Simulation summary

When melilite-type Sr2ZnGe2O7 is calculated with r2SCAN, the ε(0) is 9. Measurements on Sr2ZnGe2O7 (P-421m) find a static permittivity of 8.51 (polycrystal, microwave dielectric measurement).
When BaZnPF [P4/nmm] is calculated with r2SCAN with spin–orbit coupling (remark: The undoped crystal's own electrons and holes change the coefficient by 10 μV/K or more up to 10¹⁸ per cm³ at 600 K and up to 10¹⁹ at 900 K, and the second set's often at heavier doping and lower temperature too. Those values hang on the gap, and on giving electrons and holes the same relaxation time. r2SCAN usually makes a gap too narrow. HSE06 gives these bands a gap of 1.19 eV), the undoped Seebeck coefficient α at 600 K (scattering rate ∝ DOS) is -591 uV/K and the undoped Seebeck coefficient α at 900 K (scattering rate ∝ DOS) is -410 uV/K.